1. AsLa2N [P4/mmm, #123], uniaxial strain ∥ [110]: -1.2%: PBEsol+D3 V/N 23 Å³ per atom
2. Ag5Au2 [I4/mmm, #139]: rMS-RPBEl V/N 17 Å³ per atom
3. Fe3GeMn2 [P63/mmc, #194]: DFT-PBEsol V/N 12 Å³ per atom
4. Au3Pd [I4/mmm, #139]: r2SCAN+SOC V/N 17 Å³ per atom
5. Mo3SSe5 [Cm, #8], (001) in-plane biaxial strain of -1.5%: rev-vdW-DF2 V/N 20 Å³ per atom
6. CuInSn [P4mm], at 1 GPa: DFT-PBEsol V/N 20 Å³ per atom
7. Sc2SbS [R-3m]: MACE-MPA-0 (machine-learned potential) V/N 21 Å³ per atom
8. PbPt2Pu2 [P4/mbm, #127]: DFT-PBEsol V/N 22 Å³ per atom
9. monoclinic Cu2S3Si: DFT-PBEsol V/N 17 Å³ per atom
10. AgAuCoIn [I-4m2, #119], 6 GPa: SCAN V/N 16 Å³ per atom
11. AlAs2Ga3N2 [Pm, #6]: DFT (r2SCAN) V/N 16 Å³ per atom
12. chalcopyrite CuGaTe2 [I-42d], -1.5% uniaxial strain along [100]: DFT-PBEsol V/N 27 Å³ per atom
13. AlNi2Pt3 [Cmmm, #65]: DFT (r2SCAN) (remark: doubtful) V/N 13 Å³ per atom
14. Ag4Sc5Zn [P4/mmm, #123], uniaxial strain ∥ [110]: -3%: PET-OMAD-S (machine-learned potential) V/N 19 Å³ per atom
15. As2OS2 [P4/nmm, #129]: r2SCAN+D3(BJ) V/N 17 Å³ per atom
16. tetragonal zircon BiO4V [I41/amd, #141], (100) in-plane biaxial strain of +1.6%: DFT-PBEsol V/N 15 Å³ per atom [observed: unstrained BiO4V (I41/amd): volume = 14.63 Å³/atom (diffraction)]
17. AlPt4Ti5 [P4/mmm, #123]: DFT-PBEsol V/N 15 Å³ per atom
18. Co2RuV [P4/mmm, #123]: DFT (r2SCAN) V/N 12 Å³ per atom
19. Mn3NbZn8 [P3m1, #156], 15 GPa: PET-OMat-S (machine-learned potential) V/N 13 Å³ per atom
20. O3W [P-421m, #113], (110) in-plane biaxial strain of +1%: DFT-PBEsol V/N 14 Å³ per atom [observed: unstrained O3W (P21/c): volume = 13.24 Å³/atom (diffraction)]
21. Cu2S2Se2SiZn [Fmm2, #42], 4 GPa: DFT-PBEsol V/N 18 Å³ per atom
22. HfWCSi [R3m]: MACE-MPA-0 (machine-learned potential) V/N 14 Å³ per atom
23. Pt2Si [I4/mmm, #139], uniaxial strain ∥ [110]: -1%: hybrid DFT (HSE06) V/N 15 Å³ per atom [observed: unstrained Pt2Si (I4/mmm): volume = 15.49 Å³/atom (diffraction)]
24. Co8Nb2TaTi [P3m1, #156]: DFT (r2SCAN) (remark: doubtful) V/N 13 Å³ per atom
25. BiFeO4 [I41/a, #88]: DFT (r2SCAN) V/N 12 Å³ per atom
26. C4S6 [P21/c], at 1.5 GPa: r2SCAN+D3(BJ) V/N 17 Å³ per atom
27. CdS6Zn5 [R3, #146], uniaxial strain ∥ [11-20]: +3%: DFT-PBEsol V/N 20 Å³ per atom
28. AuCs4O2RbTe [P4/mmm, #123]: SevenNet-0 (machine-learned potential) V/N 40 Å³ per atom
29. CsLaS2 [R-3m, #166], (11-20) in-plane biaxial strain of +0.8%: PET-OMat-S (machine-learned potential) V/N 33 Å³ per atom
30. O6ScTiY2 [R-3, #148]: SevenNet-l3i5+D3(BJ) (machine-learned potential) V/N 12 Å³ per atom
31. Cs2F6KSb [Fm-3m, #225]: DFT-PBEsol V/N 21 Å³ per atom
32. Fe2NS3 [C2/m, #12], ordered C2/m structure with 0% unlike-atom pairs: PET-OMat-S (machine-learned potential) V/N 13 Å³ per atom